| compound | space group | case | measured | method | remark | result |
|---|---|---|---|---|---|---|
| AlInN3Sc | Imm2 | - | - | GGA-PBEsol | - | mass per unit volume 5.875 g/cm^3; average nearest-neighbor distance ⟨d_NN⟩ 2.125 Å; lattice constant a 3.102 Å; b lattice parameter 4.478 Å; cell parameter along the c axis 9.313 Å; ⟨d_NN⟩ (Al site, 6-fold coordination) 2.136 Å |
| GeSSe | P3m1 | - | GeSSe (α): density = 4 g/cm³ | PBE+D3(BJ) | - | mass per unit volume 4.892 g/cm^3; average nearest-neighbor distance ⟨d_NN⟩ 2.480 Å; lattice constant a 3.508 Å; cell parameter along the c axis 5.850 Å; ⟨d_NN⟩ (Ge site, 6-fold coordination) 2.494 Å |
| KMg7 | P-6m2 | - | - | GGA-PBEsol | - | mass per unit volume 1.673 g/cm^3; average nearest-neighbor distance ⟨d_NN⟩ 3.227 Å; lattice constant a 6.733 Å; cell parameter along the c axis 5.292 Å; ⟨d_NN⟩ (K site, 12-fold coordination) 3.363 Å |
| KNbO3 | Pm-3m | - | density = 4.634 g/cm³ (cubic perovskite, calculated from crystal structure), a = 4.007 Å (perovskite, single lattice constant given, cubic cell implied) | GGA-PBEsol | - | mass per unit volume 4.718 g/cm^3; average nearest-neighbor distance ⟨d_NN⟩ 2.158 Å; lattice constant a 3.987 Å; shortest interatomic distance involving Nb 1.993 Å |
| KS | P-62m | - | density = 1.973 g/cm³, a = 8.49, c = 5.84 Å (X-ray rotation and powder photographs) | GGA-PBE | - | mass per unit volume 1.876 g/cm^3; average nearest-neighbor distance ⟨d_NN⟩ 2.675 Å; lattice constant a 8.585 Å; cell parameter along the c axis 5.921 Å; ⟨d_NN⟩ (K site, 6-fold coordination) 3.254 Å |
| C4PbSi3 | R3m | - | - | GGA-PBEsol | - | mass per unit volume 5.721 g/cm^3; average nearest-neighbor distance ⟨d_NN⟩ 1.868 Å; lattice constant a 2.908 Å; cell parameter along the c axis 40.37 Å; ⟨d_NN⟩ (Pb site, 4-fold coordination) 2.526 Å |
| YAl2 | Fd-3m | +1.5% biaxial strain in the (001) plane | unstrained YAl2 (Fd-3m): density = 3.933 g/cm³ (X-ray density) | GGA-PBEsol | - | mass per unit volume 3.892 g/cm^3; average nearest-neighbor distance ⟨d_NN⟩ 2.926 Å; smallest first-neighbour distance of aluminum 2.774 Å; longest center-to-vertex distance in the Al coordination polyhedron 2.802 Å; lattice strain Δd/d_0 of the (001) planes -0.563 % |
| Co3In2Pd3Sb2 | Pmm2 | - | - | GGA-PBEsol | - | mass per unit volume 9.569 g/cm^3; average nearest-neighbor distance ⟨d_NN⟩ 2.546 Å; lattice constant a 4.220 Å; b lattice parameter 5.326 Å; cell parameter along the c axis 7.484 Å; ⟨d_NN⟩ (Sb site, 9-fold coordination) 2.690 Å |
| CuMnPd2 | Pmmm | - | - | GGA-PBE | not the ground state | mass per unit volume 9.590 g/cm^3; average nearest-neighbor distance ⟨d_NN⟩ 2.660 Å; lattice constant a 2.940 Å; b lattice parameter 3.397 Å; cell parameter along the c axis 5.745 Å; ⟨d_NN⟩ (Cu site, 12-fold coordination) 2.738 Å |
| AgAlCo | P3m1 | - | - | GGA-PBE | - | mass per unit volume 7.386 g/cm^3; average nearest-neighbor distance ⟨d_NN⟩ 2.548 Å; lattice constant a 2.806 Å; cell parameter along the c axis 6.391 Å; ⟨d_NN⟩ (Ag site, 12-fold coordination) 2.804 Å |
| A15 SnTa3 | - | - | a = 5.278 Å (X-ray diffraction) | GGA-PBEsol | - | mass per unit volume 15.07 g/cm^3; average nearest-neighbor distance ⟨d_NN⟩ 2.709 Å; lattice constant a 5.263 Å; ⟨d_NN⟩ (Ta site, 14-fold coordination) 3.058 Å |
| 4H-SnS2 | P63mc | - | a = 3.65, c = 11.8 Å (berndtite-4H); SnS2 (berndtite, P-3m1): density = 4.5 g/cm³ (synthetic) | PBE+D3(BJ) | - | mass per unit volume 4.481 g/cm^3; average nearest-neighbor distance ⟨d_NN⟩ 2.582 Å; lattice constant a 3.667 Å; cell parameter along the c axis 11.64 Å; shortest interatomic distance involving Sn 2.581 Å |
| CdZnTe2 | I4/mcm | - | - | GGA-PBEsol | - | mass per unit volume 7.275 g/cm^3; average nearest-neighbor distance ⟨d_NN⟩ 2.936 Å; lattice constant a 7.361 Å; cell parameter along the c axis 7.296 Å; ⟨d_NN⟩ (Cd site, 4-fold coordination) 2.847 Å |
| cubic O3SrV | - | -2.4% biaxial strain in the (110) plane | - | GGA-PBEsol | - | mass per unit volume 5.761 g/cm^3; average nearest-neighbor distance ⟨d_NN⟩ 2.032 Å; smallest first-neighbour distance of oxygen 1.862 Å; longest center-to-vertex distance in the O coordination polyhedron 1.901 Å; lattice strain Δd/d_0 of the (110) planes 1.669 % |
| AlN2Sc | P3m1 | - | - | GGA-PBE | - | mass per unit volume 3.298 g/cm^3; average nearest-neighbor distance ⟨d_NN⟩ 1.953 Å; lattice constant a 3.340 Å; cell parameter along the c axis 5.210 Å; ⟨d_NN⟩ (Al site, 4-fold coordination) 1.967 Å |
| MoReTe4 | P-6m2 | - | - | rev-vdW-DF2 | - | mass per unit volume 8.603 g/cm^3; average nearest-neighbor distance ⟨d_NN⟩ 2.719 Å; lattice constant a 3.588 Å; cell parameter along the c axis 13.72 Å; ⟨d_NN⟩ (Te site, 3-fold coordination) 2.719 Å |